Calculated properties

Compound  Space group  Case  Theory  Remark  ω_max(Γ) [cm^-1]  observed
WSiAs  P4/nmm  on the lattice of NbSiAs  DFT-PBEsol  without LO-TO splitting  443  -
monoclinic Ge1 O7 Sc2 Si1  Cm, monoclinic  -  DFT-PBE  without LO-TO splitting  1053  -
tetragonal Ca1 O6 Pb1 Sn2  P4/mmm, tetragonal  -  MACE-MPA-0 (machine-learned potential)  without LO-TO splitting  752  -
rhombohedral Al1 O3 Y1  R-3c, rhombohedral  biaxial ε∥ = +2.25%, (0001) plane  SevenNet-0+D3(BJ) (machine-learned potential)  without LO-TO splitting  721  -
TaNbN2  Pmm2  -  MACE-MPA-0 (machine-learned potential)  without LO-TO splitting  582  -
AlSb  F-43m  -0.8% uniaxial strain along [110]  DFT (r2SCAN)  without LO-TO splitting  316  unstrained AlSb (F-43m): highest zone-centre phonon 319 cm⁻¹ (infrared reststrahlen reflectivity)
tetragonal Ag1 I1 O4  I-42m, tetragonal  (001) biaxial strain, ε∥ = +2%, ε⊥ = 0  vdW-DF  without LO-TO splitting  647  -
zinc-blende CdTe  F-43m  +0.5% biaxial strain in the (110) plane  Stillinger-Weber (force field)  without LO-TO splitting  169  unstrained CdTe (F-43m): highest zone-centre phonon 141 cm⁻¹ (Raman scattering)
cubic Al4 Mg1 O8 Zn1  F-43m, cubic  -  SevenNet-0 (machine-learned potential)  without LO-TO splitting  729  -
monoclinic C1 O8 Sn3  C2, monoclinic  -  SevenNet-0+D3(BJ) (machine-learned potential)  without LO-TO splitting  1123  -
zinc-blende CdS  F-43m, cubic  biaxial ε∥ = -1%, (110) plane  DFT-PBEsol  without LO-TO splitting  240  CdS (F-43m): highest zone-centre phonon 246 cm⁻¹ (film, 4.1 nm, 100 K, in situ resonant Raman)
rhombohedral Cd5 S1 Se6 Zn2  R3m, rhombohedral  -  Stillinger-Weber (force field)  without LO-TO splitting  365  -
tetragonal ordered BaSe0.5S0.5  P4/mmm, tetragonal  biaxial ε∥ = +3.6%, (001) plane  DFT-PBE  without LO-TO splitting  151  -
hexagonal N1 Ta1  P6_3/mmc, hexagonal  -  rev-vdW-DF2  without LO-TO splitting  666  -
perovskite-type RbNbO3  Amm2, orthorhombic  +1.2% axial strain in the [001] direction  DFT-PBEsol  without LO-TO splitting  612  -
nickeline (NiAs)  P63/mmc  -  MACE-MPA-0 (machine-learned potential)  without LO-TO splitting  276  -
2H graphite (C)  -  (0001) biaxial strain, ε∥ = +1%, ε⊥ = 0  r²SCAN+rVV10  without LO-TO splitting  1544  unstrained C (P63/mmc): highest zone-centre phonon 1338 cm⁻¹ (polycrystal, UV Raman)
BaAlSiH  P3m1  +3% biaxial strain in the (10-10) plane  PET-OMAD-S+D3(BJ) (machine-learned potential)  without LO-TO splitting  1220  -
hexagonal C2 Cr4 Sn1 Zn1  P-6m2, hexagonal  -  SevenNet-l3i5 (machine-learned potential)  without LO-TO splitting  659  -
rhombohedral Al4 Ni1 Pt3  R3, rhombohedral  (0001) biaxial strain, ε∥ = +1%, ε⊥ = 0  DFT (r2SCAN)  without LO-TO splitting  356  -
trigonal Ag1 Al1 Cu1  P3m1, trigonal  -  PET-OMat-S (machine-learned potential)  without LO-TO splitting  309  -
cubic Si1 Zr1  Fm-3m, cubic  -  DFT-PBE  without LO-TO splitting  348  -
hexagonal Hf1 Se2  P6_3/mmc, hexagonal  -  rev-vdW-DF2  without LO-TO splitting  227  -
cubic Ag1 Li1 Mg1 Sn1  F-43m, cubic  -  DFT-PBEsol  without LO-TO splitting  305  -